Simulation summary

With PBE, we obtain for Li2FeCoP2 (P-4m2) (-1% biaxial strain in the (001) plane) a strain-induced change in total energy of 2.144 meV/atom and a half-trace of the in-plane stress tensor (compression negative) of -2.474 GPa.

Calculations on GaAlP2 (P3m1) with GFN1-xTB (tight binding) yield a softest optical mode frequency at q = 0 (negative if unstable) of 81.55 cm⁻¹.

Experiment gives unstrained MoN (P63mc) a volume of 10.01 Å³/atom (diffraction). With PBE, we obtain for MoN (P6_3/mmc) (+1.5% biaxial strain in the (0001) plane) a volume per atom of 10.3 A^3/atom.

With PBEsol, we obtain for ScGaN2 (R-3m) (on the lattice of ScInN2) a computed electronic band gap of 1.39 eV.

With PBEsol, we obtain for Cu2GaBSe4 (I-4) a volume per atom of 18.9 A^3/atom.

Calculations on Cr3MoO12 (P4) with PBE yield a volume per atom of 14.5 A^3/atom.

Calculations on K2LiInCl6 (P4/mmm) with PBEsol yield a compression modulus of 23 GPa.

When unstrained SrMnO3 (cubic, Pm-3m) is measured, the ordered moment is 2.6 μB (for Mn, 77 K). Calculations on cubic SrMnO3 (on the lattice of SrVO3) with r2SCAN yield a highest spin moment of any atom of 2.746 Bohr magnetons.

With PBE, we obtain for MgCdF4 (Cmmm) (+0.5% biaxial strain in the (001) plane) a computed minimum vertical band gap of 4.337 eV.

Calculations on Yb3YNi4Sb4 (P-43m) (at 12 GPa) with r2SCAN yield a density of states within about 0.4 eV of the Fermi energy of 1.583 states/eV per atom, an electron spin polarization in an energy window around E_F of -61.76 % and a highest spin moment of any atom of 0.478 Bohr magnetons.

In the lab, CuGaO2 (Pna21) shows a band gap of 1.47 eV (powder, diffuse reflectance absorption edge). Calculations on 2H-CuGaO2 (P6_3/mmc) with r2SCANh yield a computed minimum vertical band gap of 3.012 eV.

Calculations on delta-WN (P-6m2) with optB88-vdW yield a computed electronic band gap of 0.00 eV.

With PET-OMat-S (machine-learned potential), we obtain for a 2D sheet of ZrSeTe (-1.6% uniaxial strain in its plane, at right angles to a shortest lattice vector) a strain-induced change in total energy of 1.589 meV/atom and a uniaxial stress (tension positive) of -0.714 N/m.

Calculations on C15 CaAl2 (Fd-3m) (at 1 GPa) with CHGNet 0.3.0 (machine-learned potential) (remark: without LO-TO splitting) yield a highest Γ-point phonon frequency of 299 cm⁻¹.

Experiment gives TiO2 (P42/mnm) a band gap of 3.05 eV (rutile, approximate). With r2SCAN, we obtain for rutile (TiO2) a computed electronic band gap of 2.25 eV.

Measurements on unstrained LaNi2P2 (I4/mmm) find a band gap of 0 eV (metallic, no gap). Calculations on LaNi2P2 (I4/mmm) (+2% uniaxial strain along [110]) with SCAN (remark: doubtful: it relaxed to a cell whose proportions differ from the given one's by over 8%) yield a computed electronic band gap of 0.00 eV.

Calculations on CdZnNbVO7 (P1) (-2% biaxial strain in the (001) plane) with PBEsol0 yield a computed minimum vertical band gap of 5.159 eV.

With PBEsol, we obtain for a 2D sheet of As2Se3 an E_vac − E_VBM of 5.24 eV.

Calculations on OsFeNi6 (C2/m) (+3% biaxial strain in the (001) plane, other dimensions held) with MACE-MPA-0 (machine-learned potential) yield a strain-induced change in total energy of 31.97 meV/atom and a half-trace of the in-plane stress tensor (compression negative) of 13.57 GPa.

In experiments on LaCrGe3 (P63/mmc), a = 6.2, c = 5.766 Å (single crystal, 295 K, single-crystal X-ray diffraction). With PBE, we obtain for LaCrGe3 (P63/mmc) (spins ferromagnetic) a length of lattice vector a of 6.211 angstrom, a cell length c of 5.767 angstrom, a theoretical density of 7.046 g/cm3 and a mean nearest-neighbour distance of 2.635 angstrom.

With PBEsol, we obtain for FeB (Pnma) (-0.5% uniaxial strain along [001]) a longest Fe–neighbour distance in the first coordination sphere of 2.126 angstrom and a mean lateral strain ε_lat of 0.155 %.

Calculations on InAl2N3 (P3m1) (+3% uniaxial strain along [11-20]) with PBE yield a strain-induced change in total energy of 7.344 meV/atom and a uniaxial normal stress (compression negative) of 6.228 GPa.

Calculations on Tl4VSnF12 (P-3m1) with MACE-MPA-0 (machine-learned potential) (remark: without LO-TO splitting) yield a highest Γ-point phonon frequency of 569 cm⁻¹.

When CO2 (Pa-3) is measured, the volume is 14.82 Å³/atom (150 K, diffraction). Calculations on alpha-cristobalite-like CO2 (P41212) with PBEsol yield a volume per atom of 7.6 A^3/atom.